Calculated properties

[r2SCAN+U] LiMnF3 (space group R3m): cell volume per atom = 11.5 Å³/atom
[r2SCAN meta-GGA] KLuTa2O7 (space group I-4m2): cell volume per atom = 13.5 Å³/atom
[r2SCAN+U+rVV10] FeBr2 (space group Pnnm, No. 58): cell volume per atom = 24.8 Å³/atom [lab value: FeBr2 (P-3m1): volume = 25.63 Å³/atom (293 K, diffraction)]
[r2SCAN meta-GGA] Sr2PdO3 (space group Immm, No. 71): cell volume per atom = 15.1 Å³/atom [lab value: volume = 15.05 Å³/atom (diffraction)]
[r2SCAN+D4] Y3O3BrCl2 (space group Cmme): cell volume per atom = 18.5 Å³/atom
[r2SCAN meta-GGA] FeZn (space group P4/mmm, No. 123): cell volume per atom = 12.5 Å³/atom
[GGA-PBE] Cs3CrO4F (space group I4/mcm, No. 140): cell volume per atom = 23.2 Å³/atom
[GGA-PBE] La2MgFeO6 (space group P2_1/c, No. 14): cell volume per atom = 12.4 Å³/atom